| Formula | Symmetry | Method | Volume [Å³ per atom] | measured |
|---|---|---|---|---|
| Sr4CaAu2O8 | I4/mmm | hybrid DFT (HSE06) | 14.6 | - |
| rhombohedral Li3NNa | R3m | r²SCAN+rVV10 | 16.1 | - |
| InGa2AsTe3 | Cm | r²SCAN+rVV10 | 30.1 | - |
| triclinic AgIIn2Se3 | P1 | r²SCAN+rVV10 | 30.2 | - |
| rhombohedral InKS2 | R-3m | HSE06+D3 | 22.8 | InKS2 (C2/c): volume 27.91 Å³/atom (diffraction) |
| orthorhombic As3CdO6Rb | Ama2 | DFT (r2SCAN) | 18.2 | - |
| CaHgSn2O6 | Pmn21 | DFT (r2SCAN) | 12.5 | - |
| trigonal CIn2NTi4 | P-3m1 | DFT-PBEsol | 14.4 | - |
| tetragonal Br3OW | P42/mnm | DFT (r2SCAN) | 26.5 | - |
| orthorhombic K2P2Ti | Ibam | r²SCAN+rVV10 | 28.7 | - |
| K3SnS3 | R-3 | r²SCAN+rVV10 | 29.6 | - |
| monoclinic LiO2Tm | P21/c | DFT (r2SCAN) | 12.1 | - |
| γ-ClCu | - | DFT (r2SCAN) | 19.2 | volume 19.90 Å³/atom (diffraction) |
| Fe2P-type BaCl2 | - | DFT (r2SCAN) | 29.4 | BaCl2 (Fm-3m): volume 32.95 Å³/atom (diffraction) |
| hexagonal CuLaSi | P-6m2 | r²SCAN+rVV10 | 21.2 | CuLaSi (P63/mmc): volume 21.41 Å³/atom (diffraction) |
| rhombohedral BiMnMoTe4 | R3m | r²SCAN+rVV10 | 29.1 | - |
| chalcopyrite CuInS2 | I-42d | DFT (r2SCAN) | 21.2 | volume 21.04 Å³/atom (diffraction) |
| Cs2NiVI6 | Fm-3m | r²SCAN+rVV10 | 36.2 | - |
| orthorhombic ClSSc | Pmmn | r²SCAN+rVV10 | 23.0 | - |
| Li2PdAl | F-43m | DFT (r2SCAN) | 13.9 | volume 13.72 Å³/atom (diffraction) |
| Rb3As | P63/mmc | r²SCAN+rVV10 | 41.7 | - |
| rhombohedral BBaNdO4 | R32 | DFT (r2SCAN) | 15.3 | - |
| AgInTe2 | I-42d | r²SCAN+rVV10 | 33.4 | volume 33.02 Å³/atom (diffraction) |
| monoclinic CsGaH3 | C2/m | DFT (r2SCAN) | 22.9 | - |